Simulation summary

With DFT-PBE, we obtain for Y2TaNbO8 in P2 a mean electron mass of 3.70 m_e.
With hybrid DFT (HSE06), we obtain for cubic Y4Sb2S3 in P-43m, no. 215 a computed smallest direct gap of 0.549 eV.
Calculations on monoclinic CuCrO2 in C2/m, no. 12 (pressurized to 10 GPa) with DFT-PBEsol yield a net moment of 0.0 μB/atom.
With DFT (r2SCAN), we obtain for monoclinic Ge2Si3 in C2/m, no. 12 (ε_biax = +2% in the (001) plane) a lattice constant a of 13.21 Å, a lattice constant b of 3.989 Å, a lattice constant c of 9.562 Å, a density of 3.516 g/cm³, a mean distance to the nearest neighbour of 2.390 Å and a shortest distance from Si to its first shell of neighbours of 2.364 Å.
With DFT (r2SCAN), we obtain for TaNbAs2 in Imm2 (+1% biaxial strain in the (001) plane) a volume of 18 Å³/atom.
Calculations on tetragonal Sr3TiMoO7 in I4mm, no. 107 (-0.8% [100] uniaxial strain) with DFT-PBEsol yield a density of states within about 0.4 eV of the Fermi level of 0.211 states/eV per atom, an energy relative to the unstrained cell of 0.811 meV/atom and a uniaxial stress, positive in tension of -2.397 GPa.
With DFT-PBEsol, we obtain for hexagonal Sc2InGaO6 in P-6m2, no. 187 an elastic constant C13 of 123.0 GPa, an elastic constant C33 of 243.6 GPa, an elastic constant C44 of 77.16 GPa, a Poisson's ratio (Hill average) of 0.338, a longitudinal speed of sound in a polycrystal of 7.160 km/s and a transverse speed of sound in a polycrystal of 3.545 km/s.
Calculations on orthorhombic MgHf2O5 in Cmcm, no. 63 with DFT (r2SCAN) yield an energy of formation of -3.5 eV/atom.
Calculations on orthorhombic CuAlNBr in I2_12_12_1, no. 24 (ε_biax = +0.8% in the (001) plane) with PET-MAD-S 1.6 (machine-learned potential) yield a volume of 16 Å³/atom.
With DFT-PBE, we obtain for trigonal MgGeSe2 in P3m1, no. 156 a volume of 27 Å³/atom.
Calculations on tetragonal Cu2MnSnO4 in I-42m, no. 121 with DFT (LDA) yield a net moment of 0.6 μB/atom.
Calculations on orthorhombic Sn4SSe2Te in Pmm2, no. 25 (ε_biax = +1% in the (001) plane) with DFT-PBEsol yield a longest distance from Sn to its first shell of neighbours of 3.200 Å and a strain normal to the (001) plane of -0.744 %.
With DFT-PBE, we obtain for tetragonal Cs2PbSnI6 in P4/mmm, no. 123 an energy of formation of -1.1 eV/atom.
With LAK, we obtain for orthorhombic CaTiO3 a computed band gap of 3.0 eV. In the lab, it shows a band gap of 3.2 eV (powder, 295 K, UV-vis absorption).
Calculations on orthorhombic Ba2In2O5 in Pmm2, no. 25 with MACE-MPA-0 (machine-learned potential) yield an energy of formation of -2.1 eV/atom.
With SevenNet-l3i5 (machine-learned potential), we obtain for HfSn3O8 in C222 an energy of formation of -2.1 eV/atom.